{"compound": "fluorite CdF2", "space_group": "Fm-3m", "system": "on the lattice of CaF2", "experiment": "unstrained CdF2 (Fm-3m): smallest direct gap = 8.7 eV", "method": "PBE+D3", "calculated smallest direct gap [eV]": 3.435}
{"compound": "strontium oxide", "space_group": "P63/mmc, #194", "system": "lattice fixed to that of BaO", "experiment": "SrO (Fm-3m): smallest direct gap = 5.79 eV (at X, at an unstated temperature, by optical measurements, on a single crystal)", "method": "B3PW91", "calculated smallest direct gap [eV]": 3.987}
{"compound": "Mg3Cd2O5", "space_group": "Immm, #71", "system": "+3% (001) biaxial strain, out-of-plane dimension fixed", "method": "DFT-r2SCAN", "calculated smallest direct gap [eV]": 2.292}
{"compound": "Al5As4Sb", "space_group": "I-4m2, #119", "system": "+1% (001) biaxial strain, out-of-plane dimension fixed", "method": "HSEsol", "calculated smallest direct gap [eV]": 1.867}
{"compound": "Ga2Te2ClI", "system": "two-dimensional (2D) nanosheet, strained +0.75% along both in-plane axes", "method": "HSE03", "calculated smallest direct gap [eV]": 2.523}
{"compound": "Ti4PdPt3Sn4", "space_group": "P-43m, #215", "system": "sheared by +2.25% between the [110] and [001] axes", "method": "DFT-HSE06", "calculated smallest direct gap [eV]": 1.026}
{"compound": "thallium lead iodide", "space_group": "Cmcm, #63", "experiment": "band gap = 2.25 eV (single crystal)", "method": "DFT-r2SCAN", "calculated smallest direct gap [eV]": 2.525}
{"compound": "TiSe2", "space_group": "P42/nmc", "experiment": "TiSe2 (P-3c1): band gap = 0.15 eV (film, 1 layer, 10 K, ARPES)", "method": "DFT-r2SCAN", "remark": "doubtful: the gap is so narrow that the bands may be crossed or inverted", "calculated smallest direct gap [eV]": 0.109}
{"compound": "Ga2B2N3As", "space_group": "Pmm2", "system": "at 6 GPa", "method": "HSE06@PBE", "calculated smallest direct gap [eV]": 1.999}
{"compound": "GeSi3O8", "space_group": "P3, #143", "system": "at 3 GPa", "method": "DFT-r2SCAN", "calculated smallest direct gap [eV]": 5.639}
{"compound": "carbon dioxide", "space_group": "C2, #5", "method": "HSE06@PBE", "calculated smallest direct gap [eV]": 10.07}
{"compound": "Sc3GaO6", "space_group": "R3, #146", "method": "BLYP", "calculated smallest direct gap [eV]": 4.417}
{"compound": "HfZr3O8", "space_group": "P-4m2, #115", "system": "sheared by +3.6% between the [110] and [001] axes", "method": "DFT-PBE", "calculated smallest direct gap [eV]": 4.196}
{"compound": "scheelite-type SrMoO4", "space_group": "I41/a", "system": "+3% uniaxial strain along [001]", "method": "HSE06@PBE", "calculated smallest direct gap [eV]": 5.549}
{"compound": "BiTeBr", "space_group": "Pnma", "experiment": "BiTeBr (P3m1): smallest direct gap = 0.5 eV (295 K, absorption edge)", "method": "HSE06@PBE", "calculated smallest direct gap [eV]": 1.773}
{"compound": "In2PAs", "space_group": "P-4m2, #115", "method": "GW (G₀W₀@PBE)", "calculated smallest direct gap [eV]": 0.583}